Simulation summary

formula; symmetry; case; method; computed VBM–CBM gap [eV]; observed
CuAg3Ge2S6; P1; -; PBEsol+D3(BJ); 0.49; -
CdZn₃Se₂Te₂; P3m1, no. 156; (112̄0) slab, film thickness 10.5 Å; r²SCAN+D3(BJ)-ATM; 1.87; -
Pt3TeS4Se; R3; sheet, 2 layers; HSE06+D3; 1.15; -
RhPt₅; P4/mmm, no. 123; -; HSE06 hybrid DFT; 0.00; -
CrRh; P4/mmm, no. 123; (110) slab, film thickness 5.5 Å; r2SCAN meta-GGA; 0.00; -
stishovite (silicon dioxide); -; -; HSE06@PBE; 7.51; optical gap = 8.75 eV (single crystal, 290 K, optical absorption threshold)
La₂Cu₂Ga; P4/mbm, no. 127; -; HSE06 hybrid DFT; 0.00; -
Cd₃HgSeTe₃; Cm, no. 8; (010) slab, film thickness 6.8 Å; r2SCAN meta-GGA; 1.55; -